Simulation summary

compound	symmetry	system	observed	method	remark	result
CdCu2	I4/mmm	-	-	DFT-PBE	-	volume per atom 14.9 Å^3/atom
cubic perovskite caesium cadmium fluoride	Pm-3m	+2.4% uniaxial strain parallel to [001]	-	GLLB-SC	-	effective mass of electrons 0.48 m_e
orthorhombic Na3LiZn2S4	Imm2	under 5 GPa	-	DFT-PBEsol	doubtful	directionally averaged hole effective mass (harmonic mean) 0.509 m_e
tetragonal Ca2PbSnO6	I4/m	under 6 GPa	-	DFT-PBE	doubtful	directionally averaged hole effective mass (harmonic mean) 1.494 m_e
orthorhombic potassium metaarsenite (KAsO2)	Pbcm	-2% (100) biaxial strain	unstrained KAsO2 (Pbcm): volume 18.03 Å³/atom (diffraction)	DFT-PBEsol	-	volume per atom 17.4 Å^3/atom
monoclinic GaAl5P6	Cm	+3% (100) biaxial strain	-	DFT (LDA)	-	effective mass of electrons 0.37 m_e
monoclinic LuSbBi	C2	-	-	rSCAN	doubtful: it includes the strain energy of another functional's geometry	formation energy from the elements -0.58 eV atom⁻¹
VAlO3	R-3	-	-	DFT-PBEsol	-	lattice parameter a 4.842 Å; lattice parameter c 13.64 Å; density 4.531 g/cm^3; mean nearest-neighbour distance 1.881 Å; distance from vanadium to the closest atom in its first coordination shell 1.981 Å; longest V–neighbour distance in the first coordination sphere 2.041 Å
tetragonal InBAs2	P-4m2	ε_biax = +4.5% in the (001) plane, all other strains zero	-	DFT-PBE	without LO-TO splitting	highest optical phonon frequency at Γ 517 cm-1
LiCuCl2	R-3m	-	-	DFT-r2SCAN	-	lattice parameter a 3.628 Å; lattice parameter c 17.50 Å; density 3.530 g/cm^3; mean nearest-neighbour distance 2.548 Å; distance from chlorine to the closest atom in its first coordination shell 2.543 Å; longest Cl–neighbour distance in the first coordination sphere 2.562 Å
tetragonal LuAu2B2C	I4/mmm	-	-	PW91	-	volume per atom 13.9 Å^3/atom
stishovite (silicon(IV) oxide)	-	+3% [100] uniaxial strain, lateral dimensions fixed	-	non-SCC DFTB (tight binding)	-	E(ε) − E(0) 11.57 meV per atom; tension-positive uniaxial stress 16.33 GPa
rhombohedral BeZnS2	R3m	+1% (0001) biaxial strain	-	DFT-PBEsol	-	volume per atom 16.9 Å^3/atom
tetragonal Fe3Pt2Pd3	P-4m2	-	-	DFT-PBEsol	doubtful: it includes the strain energy of another functional's geometry	formation energy from the elements -0.09 eV atom⁻¹
rhombohedral Ga4C3	R-3m	-	-	DFT-PBEsol	-	lattice parameter a 3.366 Å; lattice parameter c 26.22 Å; density 6.097 g/cm^3; mean nearest-neighbour distance 2.005 Å
ZrTaSi	Ima2	-	-	DFT-PBEsol	-	density of states N(E) averaged over approximately EF ± 0.2 eV 0.546 states/eV per atom
tetragonal magnesium difluoride	-	-3% uniaxial strain parallel to [100]	-	WC	-	E(ε) − E(0) 1.185 meV per atom; tension-positive uniaxial stress -1.196 GPa
antiperovskite La3InN	-	under 1 GPa	La3InN (Pm-3m) at ambient pressure: volume 26.96 Å³/atom (diffraction)	PET-MAD-S 1.6 (machine-learned potential)	-	volume per atom 26.2 Å^3/atom
trigonal NbTaN2	P-3m1	-	-	DFT-r2SCAN	doubtful: it includes the strain energy of another functional's geometry	formation energy from the elements -1.10 eV atom⁻¹
rhombohedral LiAgCl3	R3c	-	-	PET-MAD-S 1.6 (machine-learned potential)	without LO-TO splitting	highest optical phonon frequency at Γ 248 cm-1
orthorhombic BaV2Ta2O9	Cmc21	-	-	DFT-r2SCAN	-	total magnetic moment per atom 0.29 Bohr magnetons per atom
WMoSe3Te	-	sheet	-	HSE06@PBE	-	computed lowest direct bandgap 1.810 eV
tetragonal lead metastannate (PbSnO3)	P4mm	under 4 GPa	PbSnO3 (Fd-3m) at ambient pressure: band gap 2.8 eV (powder, UV-vis diffuse reflectance)	GW (G₀W₀@PBE)	-	computed energy gap 2.96 eV
NaMgHCl2	P2/m	-	-	DFT-PBEsol	-	directionally averaged hole effective mass (harmonic mean) 1.748 m_e
tetragonal HfZr2SiO8	I-4	-	-	SevenNet-0 (machine-learned potential)	-	volume per atom 11.0 Å^3/atom
monoclinic ScIn2AlO6	Cm	-1% uniaxial strain parallel to [100]	-	MACE-MPA-0 (machine-learned potential)	-	E(ε) − E(0) 0.475 meV per atom; tension-positive uniaxial stress -1.161 GPa
zincblende zinc(II) sulfide	-	+2.4% uniaxial strain parallel to [111]	unstrained ZnS (F-43m): band gap 3.7 eV (295 K, optical transmission)	DFT-HSE06	-	computed energy gap 3.02 eV
rhombohedral Bi2TeI	R-3m	-	-	PBE+D3	-	volume per atom 38.5 Å^3/atom
ZnSiCl6	-	isolated sheet	-	DFT-PBEsol	-	E_vac − E_VBM 7.48 eV
palladium (Pd)	-	-	volume 14.71 Å³/atom (diffraction)	MACE-MPA-0 (machine-learned potential)	-	volume per atom 15.5 Å^3/atom
Ba2CdB6O12	R-3	-	a = 7.143, c = 17.405 Å (X-ray diffraction)	DFT-PBE	-	lattice parameter a 7.232 Å; lattice parameter c 17.86 Å; density 3.966 g/cm^3; mean nearest-neighbour distance 1.545 Å; distance from barium to the closest atom in its first coordination shell 2.806 Å; longest Ba–neighbour distance in the first coordination sphere 3.010 Å
trigonal InAl2P3	P3m1	-2.4% (0001) biaxial strain	-	DFT-HSE06	-	computed lowest direct bandgap 2.725 eV